PBEsol gives Ge$_{5}$SnV$_{3}$ (C2) a calculated band-gap energy of 0.00 eV.

PBEsol+DMFT gives CoPdPt$_{4}$ (Pmmm) a calculated band-gap energy of 0.00 eV.

HSE06 predicts that RhCoHgAl (F-43m) has a calculated band-gap energy of 0.00 eV.

mTASK gives CoGaMnTi (F$\bar{4}$3m) (-2.4% biaxial strain in the (001) plane) a calculated band-gap energy of 0.00 eV.

r2SCAN+rVV10 predicts that Co$_{2}$Si$_{2}$Zr (I4/mmm) (+3% biaxial strain in the (100) plane) has a calculated band-gap energy of 0.00 eV.

PBEsol gives Cu$_{7}$Ni$_{2}$ (P$\bar{3}$1m) a calculated band-gap energy of 0.00 eV.

HSE06 predicts that Ge$_{6}$WZr$_{2}$ (C222) has a calculated band-gap energy of 0.00 eV.

HSE06 predicts that Pb3CdSe4 (P4/mmm) (+2% biaxial strain in the (100) plane, other dimensions held) has a calculated band-gap energy of 0.58 eV.

r2SCAN+rVV10 predicts that C$_{4}$H$_{5}$BrClN$_{3}$ (P$\bar{1}$) (+1.5% biaxial strain in the (001) plane) has a calculated band-gap energy of 2.61 eV.

HSE06 gives F$_{6}$HgPt (R$\bar{3}$) (on the lattice of NiHgF6) a calculated band-gap energy of 3.85 eV.

HSE06@PBE predicts that PbHgS2 (P3m1) has a calculated band-gap energy of 1.41 eV.

HISS gives AsScTe (P4/nmm) a calculated band-gap energy of 0.00 eV.

In the lab, unstrained UCu2Si2 (I4/mmm) shows a band gap of 0 eV (a metal, no gap). HSE06 predicts that UCu2Si2 (P4/nmm) (+1% biaxial strain in the (100) plane) has a calculated band-gap energy of 0.00 eV.

revPBE0 predicts that Cl$_{5}$La$_{2}$Na$_{2}$Sb (I4/mmm) has a calculated band-gap energy of 1.18 eV.

HSE06 gives BiGa$_{2}$O$_{6}$Sc (P$\bar{3}$) (on the lattice of YScGa2O6) a calculated band-gap energy of 3.81 eV.

HSE06 gives W3Ge (Pm-3n) a calculated band-gap energy of 0.00 eV.

HSEsol predicts that an isolated sheet of HfS$_{2}$Te$_{2}$Zr (+0.5% uniaxial strain in its plane, at right angles to a shortest lattice vector) has a calculated band-gap energy of 0.00 eV.

PBEsol predicts that W2GeSn3 (Cm) (+2.25% shear strain between [010] and [001]) has a calculated band-gap energy of 0.00 eV.

rev-vdW-DF2 predicts that SnPt3S8 (C2/m) (-2.4% biaxial strain in the (100) plane) has a calculated band-gap energy of 0.77 eV.

PBEsol predicts that AsGa$_{5}$InSb$_{5}$ (P3m1) (+1.2% uniaxial strain along [0001]) has a calculated band-gap energy of 0.00 eV.

PBEsol gives CaSeO3 (P21/c) (-1.5% biaxial strain in the (010) plane) a calculated band-gap energy of 4.26 eV.

DD-r2SCANH gives Mg2C (Fm-3m) (-1.5% biaxial strain in the (001) plane) a calculated band-gap energy of 1.64 eV.

HSE06 gives O$_{4}$PtSn (Cmmm) (+1.5% biaxial strain in the (100) plane, other dimensions held) a calculated band-gap energy of 1.33 eV.

HSE12s+SOC gives AlRu$_{2}$Y$_{3}$ (P4/mmm) a calculated band-gap energy of 0.00 eV.